Computed values

crystal  symmetry  theory  formation energy [eV/atom]  experiment
cubic Hg₃Tl  #221  r²SCAN  -0.04  -
cubic Ta₃N₄  #221  GGA-PBE  -0.96  -
hexagonal NaNbO₂  #187  r2SCAN+rVV10  -2.50  -
rhombohedral K₂Zn(SeO₃)₂  #166  r2SCAN+rVV10  -1.49  -
hexagonal Mn₂Be₃B  #194  r²SCAN  -0.24  -
hexagonal molybdenum ditelluride  #194  HSE06+D3  -0.34  MoTe2 (P21/m): formation enthalpy -0.2902 eV/atom (powder, 298.15 K, quoted from O'Hare and Hope)
hexagonal SrB₂C₆  #191  r²SCAN  -0.23  -
hexagonal LiMo₂B₆  #191  r²SCAN  -0.38  -
CsNbF6  R-3  r2SCAN+rVV10  -3.46  -
orthorhombic platinum diphosphide  #58  r²SCAN  -0.75  -
trigonal CaAlSiH  #156  HSE06  -0.43  -
orthorhombic NbGaGe  #63  r²SCAN  -0.35  -